| Crystal | Space group | System | Method | Remark | Result | experiment |
|---|---|---|---|---|---|---|
| CdHgSSe | P3m1 | +0.8% uniaxial strain along [0001] | PBEsol | without LO-TO splitting | ω_max(Γ) 254 cm^-1 | - |
| intermetallic Co₂Ni₂Al₃ | R3̄m | (0001) in-plane biaxial strain of -1.2% | MEAM (force field) | - | energy difference ΔE with respect to the unstrained lattice 2.049 meV per atom; average in-plane stress (σxx + σyy)/2 (tensile > 0) -2.212 GPa | - |
| δ2-molybdenum mononitride | - | (112̄0) in-plane biaxial strain of +0.75% | PBEsol | - | calculated band gap 0.00 eV | unstrained MoN (hexagonal, ordered, P63mc): band gap 0 eV (a metal, no gap) |
| titanium molybdenum ruthenium nitride (TiMoRu₂N₂) | P4mm | - | LDA | - | crystallographic density Dx 9.051 g/cm^3; average distance from each atom to its closest neighbor 1.986 Å; lattice parameter along the a axis 2.947 Å; length of lattice vector c 7.899 Å; d_avg (Ti site to first-shell neighbours) 1.930 Å | - |
| hexagonal tungsten carbide | - | - | LDA | - | cell volume per atom 10.2 A^3/atom | volume 10.38 Å³/atom (300 K, diffraction) |
| bismuth niobium chloride (BiNbCl₈) | C2/m | - | PBE+D3(BJ) | without LO-TO splitting | ω_max(Γ) 374 cm^-1 | - |
| wurtzite aluminum nitride | P6₃mc | -4.5% [112̄0] uniaxial strain, lateral dimensions fixed | revPBE+D3 | - | electron band mass 0.32 m0 | - |
| PbAlGeH | P3m1 | uniaxial strain ∥ [0001]: +1.5% | PBEsol | - | mean transverse strain ε_trans -0.308 % | - |